First-principles data

TlPbI3 (thallium lead triiodide) (Pm-3m) was studied in LDA, where its Poisson's ratio νH in the Hill approximation equals 0.359. ZnC2Se2 (Pc) was studied in PET-OMAD-S (machine-learned potential), where its lowest optical-branch frequency at the BZ center (negative for an imaginary mode) equals 95.32 cm^-1. Within PBE, lonsdaleite-type elemental tin (remark: doubtful) is found to have a DOS near EF (about ±0.2 eV) of 0.049 states/eV per atom. Within optB88-vdW, SiS2 (P42/mnm) is found to have an atomic volume of 18.1 Å³/atom. Experiment gives SiS2 (I-42d) a volume of 21.34 Å³/atom (diffraction). AlInBN3 (P3m1) was studied in PBEsol (remark: doubtful), where its static dielectric constant ε0 equals 19.4. Within PET-OMat-S (machine-learned potential), VInLi4O6 (Cm) is found to have a G_Hill of 23.81 GPa, a Hill-averaged Young's modulus of 62.14 GPa, a Poisson's ratio νH in the Hill approximation of 0.305, a longitudinal sound velocity vl (polycrystalline) of 5.058 km s⁻¹, a polycrystalline shear wave velocity of 2.680 km s⁻¹ and a Debye characteristic temperature from elastic data of 388.6 K. Within PBE+D3(BJ), VBiS4 (P2/m) (uniaxial strain ∥ [010]: +0.75%) (remark: doubtful) is found to have a spin polarization near EF of 29.07 %. An atomically thin sheet of SnZrSe3Te (in-plane εxx = εyy = -1.5%) was studied in PBEsol, where its mean nearest-neighbor separation equals 2.680 Å, its separation of the outermost nuclei along the surface normal equals 3.520 Å, its smallest first-neighbour distance of tin equals 2.699 Å and its distance from Sn to its farthest first-shell neighbor equals 2.913 Å. Within PBEsol, Co4PtNi2Al (R-3m) is found to have a net magnetic moment μ of 0.85 μB per atom. 4H-carborundum ((0001)-plane biaxial strain: -2.4%, cell clamped out of plane) was studied in PBE, where its mh* (harmonic average over directions) equals 0.734 m₀, its E_strained − E_unstrained equals 25.10 meV per atom and its mean in-plane stress σ∥ (positive = tensile) equals -15.80 GPa. In experiments on unstrained SiC (4H, P63mc), the hole mass is 1 m_e (density-of-states). Within SevenNet-l3i5 (machine-learned potential), Ta5HfN6 (P-62m) is found to have a formation energy per atom of -1.25 eV per atom. Within rVV10, GeBiSb3Te7 (P3m1) is found to have a lattice parameter a of 4.397 Å, a lattice parameter c of 24.05 Å, a ρ_calc of 6.351 g/cm³ and a mean nearest-neighbor separation of 3.084 Å. Ga2TeSe (P-3m1) (+1% biaxial strain in the (0001) plane) was studied in HSE06@PBE, where its theoretical minimum direct band gap equals 0.821 eV. Experiment gives GaTe0.5Se0.5 (alloy, monoclinic, C2/m) a band gap of 1.8 eV (nanostructure, photoluminescence). Within RPBE, HfGeN2 (P4/mmm) is found to have a DOS near EF (about ±0.2 eV) of 0.350 states/eV per atom and a ⟨vF⟩ of 6.884 10⁵ m/s. KO3Br (R3m) (-2% (0001) biaxial strain) was studied in PBE, where its out-of-plane strain ε⊥ for the (0001) orientation equals 2.224 %. Within LDA, B2NP (P-6m2) (remark: without LO-TO splitting) is found to have a maximum zone-center phonon frequency (no LO-TO splitting) of 1373 cm^-1. Within MACE-MPA-0 (machine-learned potential), ScWPt2 (Amm2) is found to have a lowest optical-branch frequency at the BZ center (negative for an imaginary mode) of 51.09 cm^-1. Sr2RuBiO6 (P4/mmm) was studied in r2SCAN, where its DOS near EF (about ±0.2 eV) equals 0.215 states/eV per atom, its spin polarization near EF equals -45.66 % and its maximum spin magnetic moment on a single atom equals 2.036 μ_B. ordered InP0.5Sb0.5 (R3m) was studied in r2SCAN+rVV10, where its DOS near EF (about ±0.2 eV) equals 0.034 states/eV per atom. Within PBEsol, ordered YSc1.5AlIn0.5N4 (Pmm2) ([100], [010] shear strain component = +5.4%) is found to have a me* of 0.32 m₀. ordered AlP0.5Sb0.5 (R3m) (+2% (0001) biaxial strain) was studied in PET-OMat-S (machine-learned potential) (remark: without LO-TO splitting), where its maximum zone-center phonon frequency (no LO-TO splitting) equals 401 cm^-1. SnMgPb3S5 (I4mm) was studied in PBEsol, where its lattice parameter a equals 4.095 Å, its lattice parameter c equals 28.71 Å, its ρ_calc equals 6.380 g/cm³ and its mean nearest-neighbor separation equals 2.697 Å. Within LDA, GeZnO2 (P3m1) (at the lattice parameters of CdZnO2) (remark: doubtful) is found to have a me* of 0.75 m₀. Within PBEsol, V2GeO4F2 (Pnma) is found to have a formation energy per atom of -2.28 eV per atom. Within LDA, CrHfSb2 (P-3m1) is found to have a theoretical VBM–CBM gap of 0.00 eV. Within PBEsol, HgGeSb2 (R3m) (+0.8% uniaxial strain along [0001]) is found to have a lattice parameter a of 4.484 Å, a lattice parameter c of 21.86 Å, a ρ_calc of 6.762 g/cm³, a mean nearest-neighbor separation of 2.690 Å, a smallest first-neighbour distance of antimony of 2.633 Å and a distance from Sb to its farthest first-shell neighbor of 2.822 Å. CdHgSe2 (P4/mmm) (started as Amm2) was studied in PBEsol, where its formation energy per atom equals -0.30 eV per atom. hexagonal tungstia (P6/mmm) (pressure: 8 GPa) was studied in PBEsol, where its atomic volume equals 14.3 Å³/atom. Experimentally, WO3 (P6/mmm) at ambient pressure has a volume of 14.99 Å³/atom (diffraction). Within PBE, In2CO (P3m1) is found to have a DOS near EF (about ±0.2 eV) of 0.194 states/eV per atom, a ⟨vF⟩ of 4.120 10⁵ m/s, a G_Hill of 33.77 GPa, a Hill-averaged Young's modulus of 90.67 GPa, a C11 of 152.2 GPa and a C12 of 94.29 GPa. Within r2SCAN+rVV10, GeS (Pnma) (on the lattice of GeSe) is found to have a theoretical minimum direct band gap of 1.796 eV. Experimentally, unstrained GeS (Pnma) has a smallest direct gap of 1.6 eV (single crystal, room-temperature absorption). Within vdW-DF-cx, PtSnS4 (P2/m) (pressure: 4 GPa) is found to have an atomic volume of 18.6 Å³/atom. MgBr2 (magnesium dibromide) (R-3m) (at the lattice parameters of MgCl2) was studied in HSE06@PBE, where its theoretical VBM–CBM gap equals 5.96 eV. Measurements on unstrained MgBr2 (P-3m1) find a band gap of 8.2 eV.